Simulation summary

tetragonal Ta<sub>3</sub>W<sub>3</sub>N<sub>4</sub> (tantalum tungsten nitride) (P4mm), -1% uniaxial strain along [110]
functional: r2SCAN
lattice constant a: 3.017 Å
unit cell dimension c: 12.77 Å
density: 16.43 g/cc
⟨d<sub>NN</sub>⟩: 2.172 Å
shortest N–X distance (X in the first shell): 2.150 Å
longest N bond length in the first coordination shell: 2.301 Å

monoclinic Fe<sub>2</sub>CoNiB<sub>4</sub> (iron cobalt nickel boride) (Pm), -2% biaxial strain in the (001) plane
functional: PBE
lattice constant a: 3.893 Å
unit-cell edge length b: 2.925 Å
unit cell dimension c: 5.458 Å
density: 7.283 g/cc
⟨d<sub>NN</sub>⟩: 1.939 Å
shortest Fe–X distance (X in the first shell): 2.101 Å

rhombohedral BiFeO<sub>3</sub> (bismuth iron oxide) (R3c), spins alternating (0001) planes
functional: PBEsol
lattice constant a: 5.544 Å
unit cell dimension c: 13.65 Å
density: 8.580 g/cc
⟨d<sub>NN</sub>⟩: 2.007 Å
experiment: BiFeO3 (rhombohedral R3c): a = 5.58, c = 13.874 Å (powder, XRD Rietveld), density = 8.33 g/cm³ (powder, X-ray density, XRD Rietveld)

cubic ordered Ba0.5Sr0.5HfO3 (#225), -0.5% biaxial strain in the (111) plane
functional: PBE
lattice constant a: 8.354 Å
density: 7.723 g/cc
⟨d<sub>NN</sub>⟩: 2.260 Å
shortest Hf–X distance (X in the first shell): 2.089 Å
longest Hf bond length in the first coordination shell: 2.089 Å
ε<sub>zz</sub> (z normal to the (111) plane): 0.382 %

orthorhombic Ti<sub>5</sub>CN<sub>4</sub> (Immm)
functional: PBE
lattice constant a: 3.015 Å
unit-cell edge length b: 4.261 Å
unit cell dimension c: 15.10 Å
density: 5.261 g/cc
⟨d<sub>NN</sub>⟩: 2.125 Å
shortest N–X distance (X in the first shell): 2.124 Å

monoclinic Zr<sub>2</sub>Ta<sub>5</sub>C<sub>7</sub> (zirconium tantalum carbide) (C2/m), +0.8% uniaxial strain along [001]
functional: PBEsol
lattice constant a: 10.53 Å
unit-cell edge length b: 3.177 Å
unit cell dimension c: 9.613 Å
density: 12.16 g/cc
⟨d<sub>NN</sub>⟩: 2.227 Å
shortest Zr–X distance (X in the first shell): 2.279 Å

PbSeO3 (P21/m), -1.6% biaxial strain in the (001) plane
functional: rVV10
lattice constant a: 4.461 Å
unit-cell edge length b: 5.521 Å
unit cell dimension c: 6.756 Å
density: 6.942 g/cc
⟨d<sub>NN</sub>⟩: 1.900 Å
shortest Se–X distance (X in the first shell): 1.727 Å
experiment: PbSeO3 (P21/m): a = 4.544, b = 5.514, c = 6.634 Å (single crystal, single-crystal X-ray diffraction, on the paper's own axes); unstrained PbSeO3 (monoclinic, P21/m): density = 7 g/cm³ (298 K)

trigonal InGaAlN<sub>3</sub> (indium gallium aluminum nitride) (P3m1)
functional: PBEsol
lattice constant a: 3.266 Å
unit cell dimension c: 16.08 Å
density: 5.668 g/cc
⟨d<sub>NN</sub>⟩: 1.947 Å